Simulation summary

Compound, Symmetry, Case, experiment, Theory, Remark, Result
trigonal Ga3PAsSb, "P3m1, trigonal", -0.75% (0001) biaxial strain, -, DFT-PBEsol, doubtful, electronic density of states near the Fermi level (within about 0.2 eV) 0.032 states/eV per atom
monoclinic Ga4AlP3As2, "Cm, monoclinic", -, -, PET-OMAD-S (machine-learned potential), -, elastic Debye temperature θD 371.6 K
CuPt-type InAlP2, -, -, "Al0.5In0.5P (alloy, F-43m): smallest direct gap = 2.69 eV (film, 5 K)", GW (G0W0@PBEsol), -, calculated smallest direct gap 2.119 eV
tetragonal GeSi3, "P-4m2, tetragonal", +1.2% (100) biaxial strain, -, DFT-PBE, -, E_strain 3.516 meV per atom; mean in-plane stress σ∥ (positive = tensile) 2.187 GPa
orthorhombic ZrTiN2Cl2, "Pmm2, orthorhombic", -, -, PBE+D3(BJ), -, Hill shear modulus 32.54 GPa; E_VRH 78.38 GPa; Poisson's ratio (Voigt–Reuss–Hill average) 0.204
orthorhombic GeSb2SeTe3, "Imm2, orthorhombic", -, -, TPSS, doubtful: it includes the strain energy of another functional's geometry, E_form -0.07 eV/atom
hexagonal diamond silicon, -, under uniaxial strain of -1% in the [1-100] direction, "unstrained Si (4-layer polytype, P63/mmc): highest zone-centre phonon = 516 cm⁻¹ (powder, Raman at room temperature)", PET-OMat-S (machine-learned potential), without LO-TO splitting, highest Γ-point phonon frequency 509 1/cm
FeSb, P63/mmc, spins alternating (0001) planes, -, DFT-PBE, -, V/N 17.1 A^3/atom
silicon disulfide, -, sheet, -, revPBE+D3(BJ), -, hole effective mass (harmonic mean over directions) 0.624 m0
Ge5Si3, P3m1, +2.4% biaxial strain in the (0001) plane, -, Tersoff (force field), -, V/N 22.4 A^3/atom
cubic potassium chloride, "Fm-3m, cubic", at the lattice parameters of RbCl, "unstrained KCl (NaCl structure, Fm-3m): electronic permittivity = 2.13 (square of refractive index); unstrained KCl (phase not stated): refractive index = 1.49 (average index)", r²SCAN+D4, -, mean high-frequency relative permittivity 2.122; zero-frequency electronic refractive index (directional average) 1.457; birefringence Δn (ne − no) 0.000
Cu2O, Pn-3m, +2.4% biaxial strain in the (001) plane, unstrained Cu2O (Pn-3m): volume = 12.97 Å³/atom (diffraction), CHGNet 0.3.0 (machine-learned potential), -, V/N 13.1 A^3/atom
Co2Ni2SiGe, P-6m2, -, -, PET-OMat-S (machine-learned potential), -, compression modulus 201 GPa
Ga3AlP4, Cm, +3% biaxial strain in the (001) plane, -, DFT-PBE, -, electron band mass 0.17 m0
tetragonal AgScF4, "P4/mmm, tetragonal", external pressure of 8 GPa, -, r²SCANh, -, calculated VBM–CBM gap 3.74 eV
trigonal Zn2SbBr, "P3m1, trigonal", -, -, PBE+D3(BJ), -, calculated VBM–CBM gap 0.00 eV
trigonal Si6CGe5, "P3m1, trigonal", +1.5% (0001) biaxial strain, -, DFT-PBEsol, -, calculated VBM–CBM gap 0.00 eV
PdNi6AgIn4, Pmm2, +0.75% biaxial strain in the (001) plane, -, DFT-PBE, -, maximum distance from In to its first-shell neighbors 3.058 Å; relative change in the (001) interplanar spacing -0.652 %
cubic calcium metatantalate, "Fm-3m, cubic", -, -, hybrid DFT (HSE06), -, calculated smallest direct gap 3.464 eV
rock-salt ZrC, Fm-3m, -, -, DFT-PBEsol, -, electronic density of states near the Fermi level (within about 0.2 eV) 0.153 states/eV per atom; Fermi-surface average of vF 5.589 10⁵ m/s
tetragonal Ba2ScNbO6, "P4/mmm, tetragonal", -, -, B3LYP, -, calculated VBM–CBM gap 2.13 eV
EuSn2Ge3, Pbcm, -, -, PBE+U, -, largest single-site spin moment (m_max) 6.750 μ_B
tetragonal zirconium dioxide, "P42/nmc, tetragonal", -, -, PET-OMat-S+D3(BJ) (machine-learned potential), -, lowest q = 0 optical phonon frequency ν_opt (minus sign if imaginary) 110.1 1/cm
Sn2SO, -, "sheet, under an in-plane biaxial strain of +1%", -, SCAN, doubtful, electron affinity χ 3.53 eV
trigonal Al3PAsSb, "P3m1, trigonal", external pressure of 2 GPa, -, PBE+D2, -, calculated smallest direct gap 0.647 eV
Au3Ga, Pm-3m, -, -, PET-OMat-S (machine-learned potential), -, E_form -0.07 eV/atom
cubic SrTiO3, Pm-3m, at 5 GPa, "SrTiO3 (cubic perovskite, Pm-3m) at ambient pressure: highest zone-centre phonon = 546 cm⁻¹ (earlier experimental reports)", DFT-PBEsol, without LO-TO splitting, highest Γ-point phonon frequency 564 1/cm
monoclinic W4S7Te, "Cm, monoclinic", -, -, PBE+D3(BJ), -, a-axis lattice constant 11.05 Å; unit-cell edge length b 6.383 Å; c 6.534 Å; density 8.152 g/cm^3; ⟨dNN⟩ 2.433 Å; conventional unit cell angle β 106.1 °
orthorhombic MgMnF4, "Cmmm, orthorhombic", -, -, DFT-PBE, -, lowest q = 0 optical phonon frequency ν_opt (minus sign if imaginary) 62.93 1/cm
BaSrHf2O6, P4/mmm, +2% uniaxial strain along [110], -, HSE06@PBE, "doubtful: the cells may differ in a second way, such as a distortion that only some of them made, so their differences needn't come from the stated change", calculated VBM–CBM gap 5.32 eV
monoclinic tungsten diphosphide, "C2/m, monoclinic", -, -, TPSS, -, electronic density of states near the Fermi level (within about 0.2 eV) 0.296 states/eV per atom
fluorite-type cobalt disilicide, -, -, volume = 12.87 Å³/atom (diffraction), DFT-PBEsol, -, V/N 12.6 A^3/atom